Simulation summary

| Crystal | Space group | System | lab value | Method | Remark | Result |
|---|---|---|---|---|---|---|
| Li2AgPS4 | I-42m | - | - | HSE06+BSE | - | lowest direct exciton binding energy 0.676 eV; first bright exciton energy E_X 3.336 eV; n_BSE(589 nm) 2.447 |
| RbMgTlF4 | I4mm | - | - | r2SCAN meta-GGA | - | frequency of the lowest Γ-point optical mode (negative values denote imaginary frequencies) 52.60 cm⁻¹; average high-frequency dielectric constant 2.624; n_∞ (orientational average) 1.620; linear birefringence (e-ray index minus o-ray index) -0.055 |
| TaSn3S5TeSe2 | Pm | - | - | r2SCAN+rVV10 | - | average volume per atom 25 Å^3/atom |
| Ta3HfC4 | Pmmm | - | - | DFT (PBEsol) | - | ρ(300 K) 19 micro-ohm cm |
| TaW2Mo3 | P4/mmm | - | - | PET-MAD-S 1.6 (machine-learned potential) | - | incompressibility 206 GPa |
| BaMg4La | F-43m | - | - | DFT (PBEsol) | - | heat of formation -0.1 eV/atom |
| Au4AgSn3 | Pmm2 | -2% [001] uniaxial strain | - | PET-OMat-S (machine-learned potential) | - | E(ε) − E(0) 0.703 meV/atom; axial stress under uniaxial loading (tensile positive) -0.482 GPa |
| Ga2Br4ICl | Cm | - | - | r2SCAN+rVV10 | - | calculated E_gap 2.4 eV |
| ScIn2Ga2N5 | Imm2 | - | - | BEEF-vdW | - | calculated minimum vertical band gap 0.807 eV |
| 2H-WSe2 | - | -3% [11-20] uniaxial strain | unstrained WSe2 (P63/mmc): volume = 20.26 Å³/atom (diffraction) | PET-OMAD-S+D3(BJ) (machine-learned potential) | - | average volume per atom 18 Å^3/atom |
| In3AsO4 | P6_3 | - | - | DFT (PBEsol) | without LO-TO splitting | highest Γ-point phonon frequency 772 cm⁻¹ |
| Lu4Si3GeO14 | Pm | - | - | DFT (PBEsol) | - | frequency of the lowest Γ-point optical mode (negative values denote imaginary frequencies) 80.10 cm⁻¹; average high-frequency dielectric constant 3.496; n_∞ (orientational average) 1.870 |
| Cs2KLa3Te6 | C2/m | - | - | DFT (PBEsol) | - | static k value 13 |
| SrTiN2 | R-3m | at the lattice parameters of SrHfN2 | - | DFT (PBEsol) | - | mean NN distance 2.321 Å; ⟨d_NN⟩ (Ti site, 6-fold coordination) 2.212 Å |
| Ti2VSi3 | Amm2 | - | - | r2SCAN meta-GGA | - | average volume per atom 14 Å^3/atom |
| Nb2W5 | R-3m | (0001) in-plane biaxial strain of +0.5% | - | HSE06 hybrid DFT | doubtful: differences from other cells or methods may come from unequal k-meshes, smearings or other settings; without LO-TO splitting | highest Γ-point phonon frequency 250 cm⁻¹ |
| HfPdPtAu | F222 | - | - | DFT (PBEsol) | - | average volume per atom 16 Å^3/atom |
| Ti6AgSn | P-6m2 | - | - | DFT (PBEsol) | doubtful: the average over energy may be far from the value at the Fermi level itself, and can even change the other way | density of states N(E) averaged over approximately E_F ± 0.2 eV 1.209 states/eV per atom |
| RbTaSBr4 | C2 | - | - | optB88-vdW | - | frequency of the lowest Γ-point optical mode (negative values denote imaginary frequencies) 44.03 cm⁻¹ |
| Li2YBiTe4 | P2/m | - | - | DFT (PBEsol) | - | hole effective mass (harmonic mean over directions) 0.257 m0; VRH shear modulus G 20.82 GPa; polycrystalline Young's modulus (Hill) 52.11 GPa; Poisson's ratio (Voigt–Reuss–Hill average) 0.251; longitudinal sound velocity v_l (polycrystalline) 3.211 km s⁻¹ |
| InGaAl4N6 | P3m1 | - | - | evGW@r2SCAN | - | calculated minimum vertical band gap 3.023 eV |
| tetragonal PdO | P42/mmc | - | a = 3.043, c = 5.338 Å (tetragonal, cooperite (PdS) type, X-ray diffraction), density = 8.3 g/cm³ (tetragonal, 298 K) | r2SCAN meta-GGA | - | unit-cell parameter a 3.056 Å; c 5.371 Å; volumetric mass density 8.106 g cm⁻³; mean NN distance 2.034 Å; average distance from Pd to its 4 nearest neighbors 2.034 Å |
| thortveitite-type Sc2Si2O7 | - | - | - | DD-r2SCANH | - | calculated E_gap 8.1 eV |
| Na2TlGaSe6 | Cm | - | - | r2SCAN meta-GGA | doubtful: the gap is so narrow that the bands may be inverted | CBM effective mass 0.17 m0 |